compound; space group; system; method; remark; result; expt.
Ga₂InYO₆; Cm; uniaxial strain ε = +2.4% along [100]; DFT (PBE); -; computed smallest direct gap 1.932 eV; -
beta-GaCo; -; under biaxial strain of -1.5% in the (001) plane; DFT (PBEsol); "doubtful: differences from other cells or methods may come from unequal k-meshes, smearings or other settings; without LO-TO splitting"; ω_max(Γ) 253 cm⁻¹; -
Ti₂ZrBa₃O₉; P4mm; under biaxial strain of -3.6% in the (001) plane; DFT (PBEsol); -; computed bandgap 1.71 eV; -
MgSnS2; P4mm; -; LDA (VWN); -; average electron effective mass 0.35 mₑ; -
fcc copper; -; -; SevenNet-l3i5 (machine-learned potential); -; incompressibility 155 GPa; bulk modulus 137 GPa (fcc)
Cd2AlIn3O8; R-3m; -; HSE06@PBE; -; computed smallest direct gap 2.473 eV; -
BiPb₅; R32; -; DFT (PBEsol); -; DOS within ~0.2 eV of E_F 0.491 states/eV per atom; -
Zr₂HfSiO₈; P2/m; keeping the HfZr₂TiO₈ lattice; RPBE; doubtful; harmonic mean of the directional hole effective masses 0.867 mₑ; -
GaAlInP3; Cm; -; PBEsol0; doubtful: it includes the strain energy of another functional's geometry; ΔE relative to the P3m1 ordered structure (33% unlike pairs) -7.813 meV per atom; -
VMnSr₂O₆; C2/m; -; PBE+U; -; net magnetic moment μ 0.00 μB per atom; -
Bi₂TeI; R-3m; under biaxial strain of -1.2% in the (0001) plane; PET-MAD-S 1.6+D3(BJ) (machine-learned potential); -; "total energy per atom referenced to zero strain 1.586 meV per atom; average in-plane normal stress (+ tensile, − compressive) -0.558 GPa"; -
TiPt₆Si₂; P-6; -; PET-OMat-S (machine-learned potential); -; "single-crystal elastic constant C44 73.36 GPa; Poisson's ratio ν_H in the Hill approximation 0.400; longitudinal sound velocity v_l (polycrystalline) 4.092 km s⁻¹; transverse sound velocity v_t of the polycrystalline aggregate 1.669 km s⁻¹; Debye temperature from elastic constants 227.1 K"; -
Nb₃TaBi₂Ge₄Sb₂; I4mm; -; DFT (PBE); -; DOS within ~0.4 eV of E_F 0.301 states/eV per atom; -
Ga₂Fe₃Mn₃; Amm2; -; DFT (LDA); -; net magnetic moment μ 1.09 μB per atom; -
AgGeF₆; P-1; -; DFT (PBEsol); -; ΔH_f -1.91 eV atom⁻¹; -
SbNbTe₄; P-6m2; -; DFT (LDA); doubtful: it includes the strain energy of another functional's geometry; ΔH_f -0.17 eV atom⁻¹; -
SnZnO₂; P4mm; under 2 GPa; rev-vdW-DF2; -; "lattice parameter along the a axis 3.863 Å; c lattice constant 4.252 Å; crystal density 5.656 g/cm3; avg. NN distance r_NN 2.067 Å; min. Sn–1NN distance 2.229 Å; first-shell Sn bond distance (max.) 2.229 Å"; -
IrCoSi4; P4/mmm; -; DFT (PBEsol); -; DOS within ~0.2 eV of E_F 0.352 states/eV per atom; -
PdPtGeSi; Pmn21; -; DFT (PBE); -; cell volume per atom 16.0 Å^3/atom; -
Pb3CdSnS5; I4mm; -; DFT (PBEsol); -; "lattice parameter along the a axis 4.117 Å; c lattice constant 28.73 Å; crystal density 6.909 g/cm3; avg. NN distance r_NN 2.730 Å"; -
antimony oxybromide (SbOBr); -; 2D form, keeping the VOBr lattice; DFT (PBEsol); -; E_vac − E_CBM 5.10 eV; -
WMoS4; -; sheet, +2% uniaxial strain along a shortest lattice vector, other dimensions held; GFN1-xTB (tight binding); -; "total energy per atom referenced to zero strain 3.645 meV per atom; in-plane uniaxial stress (+ tensile, − compressive) 1.873 N/m"; -
BC₂O; P222₁; keeping the BC₂N lattice; PW91; -; electronic density of states at the Fermi level N(E_F) 0.231 states/eV per atom; -
ZrBa₂GeO₆; Amm2; keeping the Pb₂ZrGeO₆ lattice; MACE-MPA-0 (machine-learned potential); -; incompressibility 90 GPa; -
Ni₂KO₃; C2/m; -; PBE+U; -; ΔH_f -1.14 eV atom⁻¹; -
AlBN2; R3m; +1% biaxial strain in the (0001) plane; DFT (LDA); -; "total energy per atom referenced to zero strain 2.886 meV per atom; average in-plane normal stress (+ tensile, − compressive) 5.792 GPa"; -
TiZr₂HfO₈; P-4m2; under 4 GPa; DFT (PBE); -; computed bandgap 2.33 eV; -
Ag₃Li₃PAs; P3m1; -; DFT (PBE); -; cell volume per atom 17.1 Å^3/atom; -
Al₂GaIn₃Sb₆; Cm; -; DFT (LDA); -; ΔH_f -0.11 eV atom⁻¹; -
niobium(V) oxide (Nb₂O₅); P2₁/m; -; PBE+D3(BJ); -; cell volume per atom 12.8 Å^3/atom; Nb2O5 (C2/c): volume 11.91 Å³/atom (diffraction)
HfZr2TiSi4; Pm; -; vdW-DF2; -; cell volume per atom 17.9 Å^3/atom; -
CuMnCa₂O₆; P4/mmm; -; DFT (PBEsol); -; ΔH_f -1.86 eV atom⁻¹; -